GLLB-SC predicts that hafnium oxide in C2/m (-0.8% biaxial strain in the (100) plane) has a theoretical lowest direct bandgap of 8.417 eV. Experimentally, unstrained HfO2 (monoclinic, P21/c) has a smallest direct gap of 5.61 eV (powder, 300 K, diffuse reflectance). DFT (PBEsol) predicts that baddeleyite (zirconia) (+1.6% biaxial strain in the (010) plane, other dimensions held) has a theoretical lowest direct bandgap of 3.676 eV. Experiment gives unstrained ZrO2 (monoclinic, P21/c) a smallest direct gap of 5.3 eV (electron energy loss spectroscopy). HSE06@PBE predicts that LiGeTaO$_{5}$ in C2/c (+2.4% uniaxial strain along [010]) has a theoretical lowest direct bandgap of 5.794 eV. PW91 gives matlockite (PbFCl) a theoretical lowest direct bandgap of 3.442 eV. Measurements on it find a band gap of 5.2 eV (single crystal, reflection spectroscopy). TPSS gives Mg$_{2}$SSe in P-4m2 a theoretical lowest direct bandgap of 2.958 eV. optB88-vdW gives Sr$_{2}$PbSnO$_{6}$ in C2/m (+3% biaxial strain in the (001) plane) a theoretical lowest direct bandgap of 0.766 eV. GW (G0W0 from PBEsol) gives Zn$_{2}$SeTe in P3m1 (+3% uniaxial strain along [0001]) a theoretical lowest direct bandgap of 0.987 eV. When unstrained ZnSe0.5Te0.5 (alloy, F-43m) is measured, the band gap is 2.12 eV. HSE06@PBE predicts that β-mercurous molybdate (+2.4% uniaxial strain along [001]) has a theoretical lowest direct bandgap of 2.943 eV. PBE0@PBE predicts that CdZnSSe in P3m1 has a theoretical lowest direct bandgap of 2.290 eV. When Cd0.5Zn0.5S0.5Se0.5 (wurtzite, P63mc) is measured, the band gap is 2.45 eV (film, 300 K, optical transmission). PBE+D3(BJ) predicts that Cu3TeS3Cl in R3m (-2.4% biaxial strain in the (10-10) plane) has a theoretical lowest direct bandgap of 0.731 eV. GLLB-SC gives CuBS2 in I-42d (+1% biaxial strain in the (001) plane) a theoretical lowest direct bandgap of 2.935 eV. In the lab, unstrained CuBS2 (I-42d) shows a band gap of 3.61 eV (powder, UV-Vis diffuse reflectance). PBEsol+D3 predicts that water in P4$_{2}$nm has a theoretical lowest direct bandgap of 5.647 eV. Experiment gives H2O (ice, P63/mmc) an optical gap of 7.4 eV (ultraviolet absorption edge). HSE06@PBE predicts that Na2KAlF6 in Fm-3m has a theoretical lowest direct bandgap of 7.500 eV. HSE06@PBE gives Cd2ZnCl6 in C2/m a theoretical lowest direct bandgap of 5.028 eV. HSE06@PBE gives InGa$_{3}$Te$_{4}$ in P3m1 (+1.5% uniaxial strain along [1-100], other dimensions held) a theoretical lowest direct bandgap of 0.651 eV. HSE06 hybrid DFT predicts that W2MoSi6 in C222 (+2% biaxial strain in the (001) plane) has a theoretical lowest direct bandgap of 0.802 eV. HSE06@PBE gives Li$_{2}$TaNbO$_{6}$ in R3 (-2.25% uniaxial strain along [0001]) a theoretical lowest direct bandgap of 5.564 eV. HSE06@PBE predicts that silicon pyrophosphate in P6$_{3}$/m (started as P63/m) has a theoretical lowest direct bandgap of 8.129 eV. GW (G0W0 from PBEsol) gives bismuth scandate in R3c (-1.5% biaxial strain in the (0001) plane) a theoretical lowest direct bandgap of 4.091 eV. HSE06@PBE predicts that cubic calcium zirconate has a theoretical lowest direct bandgap of 5.654 eV. HSE03 predicts that Cu$_{4}$TiS$_{4}$ in I-42m (at 10 GPa) has a theoretical lowest direct bandgap of 2.564 eV. AM05 predicts that HfTiSn$_{2}$S$_{8}$ in C2/m has a theoretical lowest direct bandgap of 0.149 eV. TASK predicts that monoclinic nickel diphosphide has a theoretical lowest direct bandgap of 0.562 eV. Experiment gives NiP2 (C2/c) an optical gap of 0.73 eV (298 K). PBE0 predicts that NbSe$_{2}$F in Amm2 (remark: doubtful: the run may have ended in a false, metastable or unconverged electronic or spin state) has a theoretical lowest direct bandgap of 0.595 eV. HSE06 hybrid DFT predicts that PbHgS$_{2}$ in P3m1 has a theoretical lowest direct bandgap of 1.741 eV. PBE0 predicts that K$_{4}$PbTe$_{3}$ in I4/mcm has a theoretical lowest direct bandgap of 2.209 eV. DFT (PBEsol) predicts that beryllium chloride in P3$_{1}$21 has a theoretical lowest direct bandgap of 6.523 eV. GW (G0W0 from PBE) predicts that TiSnSe$_{4}$ in I-4m2 (remark: doubtful: the step to a band edge, which was taken from another method's bands, may not hold here) has a theoretical lowest direct bandgap of 0.659 eV. GLLB-SC predicts that Ba$_{2}$SnTiO$_{6}$ in P4mm (+4.5% shear strain between [001] and [100]) has a theoretical lowest direct bandgap of 5.089 eV. DFT-LDA gives manganese phosphorus trisulfide in C2/m (-3% biaxial strain in the (001) plane) a theoretical lowest direct bandgap of 0.757 eV. Experimentally, unstrained MnPS3 (monoclinic, C2/m) has a band gap of 3.0 eV. HSE06 hybrid DFT gives an atomically thin sheet of HfSnS$_{2}$Se$_{2}$ (+6% biaxial strain in its plane) a theoretical lowest direct bandgap of 0.729 eV. PBE0@PBE predicts that Ga$_{2}$AlP$_{3}$ in P3m1 (+2.4% biaxial strain in the (0001) plane) has a theoretical lowest direct bandgap of 2.679 eV.